DFT results

With PET-OMat-S (machine-learned potential), we obtain for Sc2IrCo [Fm-3m] a volume of 16.1 A^3/atom.
Calculations on rhombohedral SbCrF6 [R-3] with PET-OMat-S (machine-learned potential) (remark: doubtful: it relaxed to a cell whose proportions differ from the given one's by over 8%) yield a volume of 16.9 A^3/atom.
With GGA-PBEsol, we obtain for hexagonal Mo2BP [P63/mmc] a volume of 12.6 A^3/atom.
Calculations on tetragonal MgPtIn [I4mm] with WC yield a volume of 18.0 A^3/atom.
Calculations on cubic LiPF6 [Fm-3m] with DFT-LDA yield a volume of 11.3 A^3/atom.
Calculations on Ga4NAs2Sb [I-4] with BEEF-vdW yield a volume of 21.8 A^3/atom.
With SCAN, we obtain for cubic VRu3 [Pm-3m] a volume of 13.1 A^3/atom.
Calculations on tetragonal InGa2Sb3 [I-4m2] (P = 1 GPa) with SCAN+rVV10 yield a volume of 29.9 A^3/atom.
Calculations on monoclinic ordered BeZn0.5Cd0.5Te2 [Pc] with HSE yield a volume of 26.7 A^3/atom.
Calculations on trigonal ordered CGe3.5Si1.5 [P3m1] with r²SCAN yield a volume of 18.3 A^3/atom.
Calculations on trigonal ordered Mg0.125Hg0.875S0.125Se0.875 [P3m1] with GGA-PBEsol (remark: doubtful: two programs disagree under PBEsol) yield a volume of 28.1 A^3/atom.
Calculations on tetragonal HfAg5 [P4/mmm] ((001) biaxial strain, ε = +2%) with HSE yield a volume of 18.6 A^3/atom.
Calculations on monoclinic ZnN6 [P21/c] (+0.75% axial strain in the [010] direction) with HSE06+D3(BJ) yield a volume of 13.9 A^3/atom.
Calculations on Sr3Ca3SiS8 [R-3m] with rev-vdW-DF2 yield a volume of 25.6 A^3/atom.
Calculations on rhombohedral Al6WO12 [R-3] with HISS yield a volume of 8.9 A^3/atom.
In the lab, SrCO3 (Pnma) shows a volume of 12.95 Å³/atom (diffraction). With r2SCAN+D3(BJ)-ATM, we obtain for rhombohedral SrCO3 [R3m] a volume of 12.6 A^3/atom.
With TM, we obtain for orthorhombic RbVTe3 [C2221] a volume of 31.1 A^3/atom.
With HISS+SOC, we obtain for trigonal NbVN2 [P3m1] a volume of 11.5 A^3/atom.
Calculations on tetragonal TiPtHg [P4/nmm] with HSE yield a volume of 17.8 A^3/atom.
Measurements on InTaO4 (P2/c) find a volume of 11.98 Å³/atom (diffraction). Calculations on orthorhombic InTaO4 [Pnc2] with GGA-PBEsol yield a volume of 12.1 A^3/atom.
With DFT-LDA, we obtain for L11 PtPd [R-3m] a volume of 14.4 A^3/atom.
With r²SCAN, we obtain for trigonal Sr3Ti2GeO9 [P-3m1] a volume of 11.6 A^3/atom.
With GGA-PBEsol, we obtain for orthorhombic ZnCuGaAl [Cmme] a volume of 14.3 A^3/atom.
Calculations on Ca2GaSbO6 [C2/m] with SevenNet-0+D3(BJ) (machine-learned potential) yield a volume of 11.7 A^3/atom.